Calculated properties

DFT-LDA run on hexagonal tripotassium antimonide finished: volume = 39.2 Å³/atom [observed: volume 42.02 Å³/atom (diffraction)]
r2SCAN meta-GGA run on W2TaSi3 [No. 8] finished: volume = 14.8 Å³/atom
SevenNet-l3i5 (machine-learned potential) run on FeCoNiAl [No. 99] finished: volume = 11.6 Å³/atom
DFT (PBEsol) run on cristobalite-type boron arsenate finished: volume = 11.6 Å³/atom [observed: volume 11.26 Å³/atom (diffraction)]
WC run on InGaSb2 [No. 46] finished: volume = 32.1 Å³/atom
PBE+U run on VSO3F [P21/c] finished: volume = 13.2 Å³/atom
DFT (PBEsol) run on fcc copper finished: volume = 11.2 Å³/atom [observed: volume 11.81 Å³/atom (diffraction)]
DFT (PBEsol) run on Ti2W3 [C2/m] finished: volume = 15.6 Å³/atom
MACE-MPA-0 (machine-learned potential) run on Ba4Ti3O10 [No. 64], uniaxially strained by +1.2% along [010] finished: volume = 14.5 Å³/atom
CHGNet 0.3.0+D3(BJ) (machine-learned potential) run on tin(IV) oxide [No. 180], P = 6 GPa (remark: doubtful: it relaxed to a cell whose proportions differ from the given one's by over 8%) finished: volume = 18.1 Å³/atom [observed: SnO2 (P42/mnm) at ambient pressure: volume 11.91 Å³/atom (diffraction)]
DFT (PBE) run on A15 Nb3Si, P = 2 GPa finished: volume = 16.5 Å³/atom [observed: Nb3Si (Pm-3m) at ambient pressure: volume 18.79 Å³/atom (diffraction)]
DFT (PBEsol) run on Sr2HfTaO6 [No. 123] finished: volume = 13.4 Å³/atom
r2SCAN meta-GGA run on Ga2AlAs2Sb [Imm2], -2.25% uniaxial strain along [100] finished: volume = 24.5 Å³/atom
DFT (PBEsol) run on YScO3 [R3c] finished: volume = 12.6 Å³/atom
GFN1-xTB (tight binding) run on InGa2AlP4 [No. 115], uniaxially strained by +4.5% along [001] finished: volume = 23.2 Å³/atom
AM05 run on CaAsO3 [No. 225] finished: volume = 11.7 Å³/atom
MACE-MPA-0 (machine-learned potential) run on SnGe2SiO8 [Imm2], at 4 GPa finished: volume = 9.8 Å³/atom
DFT (PBE) run on NaLi2Bi3S6 [No. 12] finished: volume = 22.7 Å³/atom
PET-OMat-S (machine-learned potential) run on Mn2PtNi5 [No. 47] finished: volume = 11.9 Å³/atom
PET-MAD-S 1.6 (machine-learned potential) run on NbW2Mo2 [No. 69], (100) biaxial strain, ε = -1% finished: volume = 16.1 Å³/atom
DFT (PBE) run on HfGeZr2O8 [No. 121] finished: volume = 11.1 Å³/atom
PBE+D3(BJ) run on LaVSe2Te2 [No. 187] finished: volume = 27.2 Å³/atom
DFT (PBEsol) run on Mg6CdZnO8 [P4/mmm], -2% uniaxial strain along [001] finished: volume = 9.9 Å³/atom
PET-OMat-S+D3(BJ) (machine-learned potential) run on MoSTe [No. 160] finished: volume = 20.1 Å³/atom
DFT-LDA run on vacancy-ordered double perovskite Cs2SnCl6 [Fm-3m], +2.4% uniaxial strain along [001] finished: volume = 28.2 Å³/atom [observed: unstrained Cs2SnCl6 (Fm-3m): volume 30.77 Å³/atom (diffraction)]
DFT (PBE) run on K2CdSe2O6 [No. 166], (0001) biaxial strain, ε = +1% finished: volume = 17.3 Å³/atom [observed: unstrained K2CdSe2O6 (R-3m): volume 16.14 Å³/atom (298 K, diffraction)]
PBE+D3(BJ) run on palladium thiophosphate [No. 164], (0001) biaxial strain, ε = -1% finished: volume = 22.0 Å³/atom [observed: unstrained Pd3P2S8 (P-3m1): volume 22.54 Å³/atom (diffraction)]
r2SCAN meta-GGA run on Ga2NAs [No. 115] finished: volume = 16.5 Å³/atom
MEAM (force field) run on CoPd [No. 166], P = 1.5 GPa finished: volume = 13.1 Å³/atom
DFT (PBEsol) run on Ti3Co3Ge2Si [No. 189], (0001) biaxial strain, ε = -1.5% finished: volume = 12.8 Å³/atom
PET-OMat-S (machine-learned potential) run on K2Mn2O3 [No. 14], (100) biaxial strain, ε = -0.75% finished: volume = 16.9 Å³/atom
WC run on alpha-quartz silicon(IV) oxide finished: volume = 12.0 Å³/atom [observed: volume 13.03 Å³/atom (diffraction)]